{"formula": "VCuNi", "sg": "Imm2", "xc": "RPBE", "calculated energy band gap [eV]": 0.00}
{"formula": "AlGaAsP", "sg": "Pmm2", "case": "+1.2% biaxial strain in the (010) plane", "xc": "DFT-r2SCAN", "hole conductivity effective mass (directional harmonic mean) [mₑ]": 0.245, "total energy per atom referenced to zero strain [meV per atom]": 3.434, "half-trace of the in-plane stress tensor (compression negative) [GPa]": 2.088}
{"formula": "In2GaAlO6", "sg": "P-6m2", "xc": "DFT (LDA)", "formation energy [eV per atom]": -2.27}
{"formula": "O3-type NaVS2", "xc": "DFT-PBEsol", "volume per atom [Å³/atom]": 17.5, "measured": "NaVS2 (R3m): volume = 16.98 Å³/atom (diffraction)"}
{"formula": "Sr2ZrSnO6", "sg": "I4/m", "case": "(001) plane strained biaxially by +0.75%", "xc": "DFT-PBEsol", "total energy per atom referenced to zero strain [meV per atom]": 1.159, "half-trace of the in-plane stress tensor (compression negative) [GPa]": 2.087}
{"formula": "AlSb", "sg": "R-3m", "xc": "DFT-PBEsol", "volume per atom [Å³/atom]": 22.3, "measured": "AlSb (F-43m): volume = 28.86 Å³/atom (diffraction)"}
{"formula": "stannite Cu2HgGeS4", "sg": "I-42m", "case": "(001) plane strained biaxially by +2.25%", "xc": "HSE03", "calculated energy band gap [eV]": 0.69, "measured": "unstrained Cu2HgGeS4 (high-temperature orthorhombic, Pmn21): band gap = 1.6 eV"}
{"formula": "ordered Sn1.5Ge1.5N4", "sg": "R-3m", "xc": "MACE-MPA-0 (machine-learned potential)", "elastic stiffness c44 [GPa]": 94.84, "VRH Poisson's ratio": 0.262, "hardness (Vickers, empirical estimate) [GPa]": 15.39, "polycrystalline P-wave velocity [km s⁻¹]": 6.778, "transverse elastic wave velocity in the polycrystal [km s⁻¹]": 3.849, "elastic-constant Debye temperature TD [K]": 559.2}
{"formula": "Al4P2AsSb", "sg": "Pmm2", "case": "pressure: 1.5 GPa", "xc": "DFT-PBEsol", "average electron effective mass [mₑ]": 0.27}
{"formula": "Y5Pb3", "sg": "P63/mcm", "case": "+3% biaxial strain in the (10-10) plane, other dimensions held", "xc": "DFT-r2SCAN", "mean distance to the closest neighbouring atom [Å]": 3.173, "minimum first-shell distance around Y [Å]": 3.116, "longest Y bond length in the first coordination shell [Å]": 4.076}
{"formula": "IrAsI", "case": "2D sheet, -3% in-plane biaxial strain", "xc": "DFT (LDA)", "mean distance to the closest neighbouring atom [Å]": 2.512, "out-of-plane distance between the outermost atoms [Å]": 2.959, "minimum first-shell distance around As [Å]": 2.363, "longest As bond length in the first coordination shell [Å]": 2.363}
{"formula": "MgPtTiO4", "sg": "Imma", "case": "ε_[001] = -2%, uniaxial", "xc": "MACE-MPA-0 (machine-learned potential)", "total energy per atom referenced to zero strain [meV per atom]": 0.661, "uniaxial stress (tension positive) [GPa]": -0.788}
{"formula": "HfNi2Si2", "sg": "I4/mmm", "case": "(001) plane strained biaxially by -0.8%", "xc": "DFT-PBE", "strain perpendicular to the (001) plane [%]": 0.846}
{"formula": "CdZnSeTe", "sg": "P3m1", "xc": "DFT-PBEsol", "remark": "doubtful", "average high-frequency dielectric constant": 8.524, "polarization-averaged long-wavelength refractive index": 2.920}
{"formula": "AsNbO4", "sg": "Pmn21", "case": "ε_[001] = +1.2%, uniaxial", "xc": "PBE+D3(BJ)", "lattice parameter a [Å]": 3.931, "cell parameter along the b axis [Å]": 7.260, "lattice parameter c [Å]": 6.311, "volumetric mass density [g/cm3]": 4.275, "mean distance to the closest neighbouring atom [Å]": 1.854, "minimum first-shell distance around O [Å]": 1.759}
{"formula": "PdSe", "sg": "P42/mmc", "xc": "DFT-r2SCAN", "D(E) averaged from about 0.2 eV below to about 0.2 eV above EF [states/eV per atom]": 0.293, "average Fermi velocity [10⁵ m/s]": 2.343, "Hill-averaged shear modulus GH [GPa]": 13.75, "isotropic Young's modulus in the Voigt–Reuss–Hill (VRH) scheme [GPa]": 39.23, "elastic stiffness c11 [GPa]": 119.4, "elastic stiffness c12 [GPa]": 44.24}
{"formula": "alpha-Ti", "sg": "P63/mmc", "xc": "DFT-PBEsol", "orientationally averaged ρλ figure of merit [10⁻¹⁶ Ω m²]": 11.34, "basal-plane ρλ [10⁻¹⁶ Ω m²]": 12.35, "ρ × λ parallel to the c axis [10⁻¹⁶ Ω m²]": 9.750, "VRH Poisson's ratio": 0.334, "polycrystalline P-wave velocity [km s⁻¹]": 6.116, "transverse elastic wave velocity in the polycrystal [km s⁻¹]": 3.056, "measured": "Poisson's ratio = 0.33 (hcp), longitudinal speed of sound = 6260 m/s (293 K), transverse speed of sound = 3125 m/s (298 K)"}
{"formula": "CSi5", "sg": "P-3m1", "xc": "PET-OMAD-S (machine-learned potential)", "volume per atom [Å³/atom]": 16.5}
{"formula": "ZrNCl", "case": "2D sheet, uniaxially strained in-plane by -1.5%, normal to a shortest lattice vector", "xc": "DFT-PBEsol", "IP [eV]": 6.63}
{"formula": "HfZrTi2O8", "sg": "Cmm2", "case": "ε_[100] = -1%, uniaxial", "xc": "DFT-PBEsol", "remark": "without LO-TO splitting", "highest Γ-point phonon frequency [1/cm]": 800}
{"formula": "TiMo2ReS8", "sg": "P3m1", "xc": "DFT (LDA)", "magnetization M [Bohr magnetons per atom]": 0.04}
{"formula": "SrZrPt2Bi2", "sg": "R3m", "xc": "DFT-PBE", "volume per atom [Å³/atom]": 26.9}
{"formula": "Y2PTe2O", "sg": "P-3m1", "xc": "DFT-PBE", "volumetric mass density [g/cm3]": 6.163, "mean distance to the closest neighbouring atom [Å]": 2.664, "lattice parameter a [Å]": 3.722, "lattice parameter c [Å]": 10.78, "⟨dNN⟩ (O site, 6-fold coordination) [Å]": 2.486}
{"formula": "AuCu I", "xc": "CHGNet 0.3.0 (machine-learned potential)", "elastic stiffness c44 [GPa]": 22.91, "VRH Poisson's ratio": 0.443, "polycrystalline P-wave velocity [km s⁻¹]": 3.297, "transverse elastic wave velocity in the polycrystal [km s⁻¹]": 1.057, "elastic-constant Debye temperature TD [K]": 145.3}
{"formula": "Lu2Pd2Sn", "sg": "P4/mbm", "xc": "DFT-PBEsol", "calculated energy band gap [eV]": 0.00}
{"formula": "Rb3RuF6", "sg": "I4/mmm", "xc": "DFT-PBEsol", "volume per atom [Å³/atom]": 19.8}
{"formula": "LiAu3O2", "sg": "R-3m", "xc": "SevenNet-l3i5 (machine-learned potential)", "elastic stiffness c44 [GPa]": 7.60, "VRH Poisson's ratio": 0.428, "polycrystalline P-wave velocity [km s⁻¹]": 2.664, "transverse elastic wave velocity in the polycrystal [km s⁻¹]": 0.945, "elastic-constant Debye temperature TD [K]": 126.1}
{"formula": "Mg2CaCl6", "sg": "C2/m", "xc": "PET-OMAD-S+D3(BJ) (machine-learned potential)", "formation energy [eV per atom]": -2.17}
{"formula": "PbZnSSe", "sg": "R3m", "xc": "DFT (LDA)", "average high-frequency dielectric constant": 9.310, "polarization-averaged long-wavelength refractive index": 3.051}
{"formula": "CaCdBr4", "sg": "P2/m", "xc": "PBE+D4", "calculated energy band gap [eV]": 2.99}
{"formula": "TaMoSe4", "sg": "P-6m2", "case": "ε_[11-20] = +1%, uniaxial", "xc": "PBE+D3(BJ)", "lattice parameter a [Å]": 3.355, "lattice parameter c [Å]": 12.64, "volumetric mass density [g/cm3]": 7.940, "mean distance to the closest neighbouring atom [Å]": 2.559, "minimum first-shell distance around Ta [Å]": 2.578, "longest Ta bond length in the first coordination shell [Å]": 2.586}
{"formula": "B19 TiPt", "sg": "Pmma", "xc": "PET-OMAD-S (machine-learned potential)", "volume per atom [Å³/atom]": 15.1, "measured": "TiPt (Pm-3m): volume = 16.26 Å³/atom (diffraction)"}